DFT results

## AlB3N3P [Pmm2], at 3 GPa
GFN1-xTB (tight binding) results
volume: 11.2 Å³/atom

## Ni8GeSi3 [Pm, no. 6], uniaxially strained by -1.2% along [001]
PET-OMAD-S (machine-learned potential) results
volume: 10.8 Å³/atom

## Hf2ZrNbSe8 [P-3m1, no. 164]
PBE+D3(BJ) results
volume: 23.3 Å³/atom

## BaMgAs [I4/mmm, no. 139]
PBE results
volume: 32.5 Å³/atom

## Re6SiGeC2 [P4/mmm, no. 123]
PBE results
volume: 13.4 Å³/atom

## hexagonal MoTe2, under biaxial strain of +3% in the (0001) plane
LDA results
volume: 25.9 Å³/atom
observed: unstrained MoTe2 (P63/mmc): volume 24.96 Å³/atom (diffraction)

## Cd2HgZnS4 [P3m1, no. 156], under biaxial strain of +0.8% in the (0001) plane
PBE results
volume: 24.9 Å³/atom

## PdTe2 [Pa-3, no. 205]
LDA results
volume: 23.5 Å³/atom
observed: PdTe2 (P-3m1): volume 23.90 Å³/atom (113 K, diffraction)

## Sc5Al3N8 [P-6m2, no. 187]
PBEsol results
volume: 12.0 Å³/atom

## ScCu2 [I4/mmm, no. 139]
r²SCAN results
volume: 14.9 Å³/atom

## Tb5Gd3Ni2Ag2 [F-43m, no. 216]
PBE+U results
volume: 25.3 Å³/atom

## Sn2S3Se [P3m1, no. 156], under biaxial strain of -2% in the (0001) plane
PBE+D3(BJ) results
volume: 22.8 Å³/atom

## TaVO5 [Cmcm], at 6 GPa
PET-OMAD-S (machine-learned potential) results
volume: 14.5 Å³/atom
observed: TaVO5 (Pnma) at ambient pressure: volume 16.19 Å³/atom (diffraction)

## InGaSeTe [Ima2, no. 46], under biaxial strain of -1.2% in the (001) plane
r²SCAN results
volume: 28.8 Å³/atom

## rock-salt TaC [Fm-3m, no. 225]
revPBE results
volume: 11.3 Å³/atom
observed: volume 11.04 Å³/atom (diffraction)

## tetragonal HfO2
PET-OMat-S+D3(BJ) (machine-learned potential) results
volume: 11.0 Å³/atom
observed: HfO2 (P21/c): volume 11.53 Å³/atom (diffraction)